{"formula": "Nb5Zn", "sg": "Cmmm", "xc": "r²SCAN", "mean atomic volume [Å3/atom]": 17.4}
{"formula": "Au2 Cl6 Ra1", "sg": "#71", "xc": "r²SCAN", "remark": "without LO-TO splitting", "highest optical phonon frequency at Γ [cm-1]": 333}
{"formula": "ordered InP0.4As0.6", "sg": "#160", "xc": "r²SCAN", "directional harmonic mean hole mass ⟨1/m_h*⟩⁻¹ [mₑ]": 0.078}
{"formula": "Cl1 H6 I1 O2", "sg": "#160", "xc": "sX-LDA", "calculated bandgap energy [eV]": 5.21}
{"formula": "Ag2 Mg1 Se4 Si1", "sg": "#121", "case": "+3% uniaxial strain along [001]", "xc": "GGA-PBEsol", "remark": "without LO-TO splitting", "highest optical phonon frequency at Γ [cm-1]": 406}
{"formula": "Ge1 Ni1 O6 Y2", "sg": "#148", "xc": "HSE", "ΔH_f [eV per atom]": -2.67}
{"formula": "Pt1 Te1", "sg": "#166", "case": "+2.4% uniaxial strain along [1-100]", "xc": "rev-vdW-DF2", "remark": "without LO-TO splitting", "highest optical phonon frequency at Γ [cm-1]": 169, "experimental value": "Pt1 Te1 (R-3m): highest zone-centre phonon = 185.1 cm⁻¹ (film, Raman)"}
{"formula": "NiAgSn8", "sg": "C222", "xc": "r²SCAN", "incompressibility [GPa]": 57}
{"formula": "Ba1 C4 Mg1", "sg": "#65", "case": "on the lattice of CaMgC4", "xc": "MN12-L", "calculated bandgap energy [eV]": 0.83}
{"formula": "C2 N1 Ti3", "sg": "#164", "case": "on the lattice of Zr3C2N", "xc": "HSEsol+SOC", "calculated bandgap energy [eV]": 0.00}
{"formula": "Ge1 O8 W3", "sg": "#71", "xc": "GGA-PBEsol", "ΔH_f [eV per atom]": -1.84}
{"formula": "Zn2Si", "sg": "Fm-3m", "case": "-1% biaxial strain in the (001) plane", "xc": "PET-MAD-S 1.6 (machine-learned potential)", "mean atomic volume [Å3/atom]": 16.8}
{"formula": "Li2 Na1 S2 Se2 V1", "sg": "#35", "xc": "PET-MAD-S 1.6 (machine-learned potential)", "mean atomic volume [Å3/atom]": 30.9}
{"formula": "Ga2 Sc1", "sg": "#191", "xc": "DFT-LDA", "calculated bandgap energy [eV]": 0.00}
{"formula": "Cs1 H2 Rb1 S2", "sg": "#6", "xc": "MACE-MPA-0 (machine-learned potential)", "mean atomic volume [Å3/atom]": 29.9}
{"formula": "I1 Mn1 O2 Sb1", "sg": "#11", "case": "on the lattice of CdSbO2I", "xc": "r²SCAN", "maximum site-projected spin moment [μB]": 4.420}
{"formula": "Ga2 S2 Se1", "sg": "#9", "case": "-3% biaxial strain in the (001) plane", "xc": "Hartree-Fock", "energy relative to the unstrained structure [meV atom⁻¹]": 9.830, "average of the two in-plane principal stresses (tension taken as positive) [GPa]": -2.205}
{"formula": "AgBO2", "sg": "C2/c", "xc": "r2SCANh", "remark": "doubtful: it includes the strain energy of another functional's geometry", "energy per atom referenced to the C2/m structure [meV atom⁻¹]": -3.21}
{"formula": "stannite-type CuMn2InSe4", "case": "-2.25% biaxial strain in the (001) plane", "xc": "r²SCAN", "magnetization M [μB/atom]": 0.00}
{"formula": "P2 Rh1 Sc6", "sg": "#189", "xc": "PET-OMat-S (machine-learned potential)", "C44 [GPa]": 58.39, "Poisson's ratio (Voigt–Reuss–Hill average)": 0.318, "longitudinal wave speed c_L in a polycrystal [km s⁻¹]": 5.663, "v_t (polycrystal) [km s⁻¹]": 2.927, "elastic-constant Debye temperature T_D [K]": 363.6}
{"formula": "Cd1 Hg3 S1 Te3", "sg": "#38", "case": "-0.8% biaxial strain in the (001) plane", "xc": "PET-OMAD-S (machine-learned potential)", "mean atomic volume [Å3/atom]": 31.9}
{"formula": "Al3 As2 In1 P2", "sg": "#38", "case": "+3.6% uniaxial strain along [100]", "xc": "GGA-PBEsol", "calculated minimum vertical band gap [eV]": 1.225}
{"formula": "Ag1 Ba2 Cu1 Mg2", "sg": "#74", "xc": "GGA-PBEsol", "longitudinal wave speed c_L in a polycrystal [km s⁻¹]": 2.706, "v_t (polycrystal) [km s⁻¹]": 1.412, "elastic-constant Debye temperature T_D [K]": 152.7}
{"formula": "Cd2 Mg1 Te4 Zn1", "sg": "#160", "xc": "r²SCAN", "remark": "without LO-TO splitting", "highest optical phonon frequency at Γ [cm-1]": 268}